* cubic Mg2Ni [Fm-3m]: DFT (PBEsol) (remark: without LO-TO splitting) highest optical phonon frequency at Γ 273 cm^-1
* cubic EuPd5 [F-43m]: mBEEF net magnetic moment μ 1.11 Bohr magnetons per atom
* trigonal TiPtSe2Te2 [P-3m1]: rev-vdW-DF2 V/N 23.6 Å3/atom
* tetragonal NbMoPt6 [P4/mmm], ε_biax = -1.5% in the (001) plane: PBEsol+DMFT maximum long-time d-shell magnetic moment in the paramagnetic phase 1.177 μB, maximum equal-time d-shell moment 2.120 μB, effective mass enhancement 1.490
* triclinic C2H14F4O5SeZr [P-1]: DFT (LDA) calculated direct band gap 4.478 eV
* gamma′-tetracobalt nitride, +2% [001] uniaxial strain, lateral dimensions fixed: AM05+SOC D(E) averaged from about 0.2 eV below to about 0.2 eV above EF 1.373 states/eV per atom, maximum local spin moment 1.904 μB, largest magnitude of the atomic orbital moment μL 0.150 μB [experiment: Co4N (Pm-3m): ordered moment 1.75 μB (film, for Co, 17 K, polarised neutron reflectivity at 0.5 T)]
* monoclinic BaBi2O6 [C2/c]: DFT (r2SCAN) V/N 17.4 Å3/atom
* orthorhombic InGa4P2As3 [Imm2]: DFT (LDA) calculated direct band gap 0.486 eV
* tetragonal CaTiN2 [I-42d]: hybrid DFT (HSE06) (remark: doubtful: it includes the strain energy of another functional's geometry) ΔHf -1.46 eV/atom
* monoclinic C18H8N4O2 [C2/m]: DFT (LDA) calculated direct band gap 1.360 eV
* orthorhombic Cs3H2F [Cmmm]: DFT (LDA) (remark: doubtful: it includes the strain energy of another functional's geometry) ΔE vs. I4/mmm order -0.267 meV per atom
* orthorhombic Ru6Ag6CuNi3 [Fmm2]: DFT (r2SCAN) ΔHf 0.43 eV/atom
* monoclinic NbTa2W8 [C2/m]: DFT (r2SCAN) V/N 16.4 Å3/atom
* tetragonal Y4Rh3Pt [P4/mmm], ε_biax = +1% in the (110) plane: DFT (r2SCAN) (remark: doubtful) ΔE vs. the undeformed cell 1.634 meV per atom
* rhombohedral Zr4SiN5 [R-3m], at a pressure of 6 GPa: DFT (r2SCAN) relative volume change -2.329 %
* orthorhombic Al3P2As [Immm]: hybrid DFT (HSE06) D(E) averaged from about 0.2 eV below to about 0.2 eV above EF 0.233 states/eV per atom
* orthorhombic Ba2Co3P3 [Immm]: DFT (r2SCAN) V/N 20.8 Å3/atom
* rhombohedral TaTi3V6W2 [R-3m], ordered, space group R-3m, 38% unlike pairs: hybrid DFT (HSE06) D(E) averaged from about 0.4 eV below to about 0.4 eV above EF 1.271 states/eV per atom
* KInI3 [R-3]: SCAN ΔHf -1.14 eV/atom
* monoclinic La2FeAlO6 [C2/m], ε_biax = +3% in the (001) plane: mBJ net magnetic moment μ 0.50 Bohr magnetons per atom
* wurtzite-stannite copper cadmium germanium sulfide: GLLB-SC average electron effective mass 0.17 m0
* Mg2CdZnS4 [Cm], Cm order: DFT (r2SCAN) average electron effective mass 0.22 m0
* monoclinic ordered Ta0.2Nb0.8Ru [P2/m], +0.8% [001] uniaxial strain: vdW-DF-cx D(E) averaged from about 0.2 eV below to about 0.2 eV above EF 0.679 states/eV per atom
* L12 TiPd3 [Pm-3m]: DFT (r2SCAN) cell parameter a 3.898 Å, ρ 10.29 g/cc, mean nearest-neighbour distance 2.756 Å, d_min(Ti–first shell) 2.756 Å, d_max from Ti to its first coordination shell 2.756 Å [experiment: a = 3.82 Å (diffraction)]
* Pb4S3Te [C2/m]: DFT (PBEsol) V/N 27.4 Å3/atom
* fergusonite YNbO4 [C2/c], +2.25% shear strain between [100] and [010]: DFT (r2SCAN) calculated direct band gap 4.292 eV [experiment: unstrained YNbO4 (C2/c): band gap 4.1 eV (powder, absorption edge and luminescence excitation)]
* orthorhombic MnGaNO [Pca21]: LDA+U (remark: not the ground state) maximum local spin moment 4.031 μB
* rhombohedral iridium(III) fluoride (IrF3) [R-3c]: DFT (PBEsol) V/N 12.1 Å3/atom [experiment: volume 12.13 Å³/atom (diffraction)]
* cooperite (platinous sulfide), ε_biax = -1.5% in the (001) plane: GW (G0W0@PBE) calculated direct band gap 1.087 eV [experiment: unstrained PtS (P42/mmc): band gap 0.64 eV (thermal gap)]
* V2Ta3Nb2C7 [R3m], +2.4% uniaxial strain along [0001]: MVS D(E) averaged from about 0.4 eV below to about 0.4 eV above EF 0.393 states/eV per atom
* trigonal V2SnO6 [P-31m], spin-paired calculation: TM (remark: doubtful: it includes the strain energy of another functional's geometry) ΔE with respect to the FM-initialized state 128.1 meV per V atom
* orthorhombic MoTaS4 [Pmmn]: DFT (LDA) D(E) averaged from about 0.4 eV below to about 0.4 eV above EF 0.498 states/eV per atom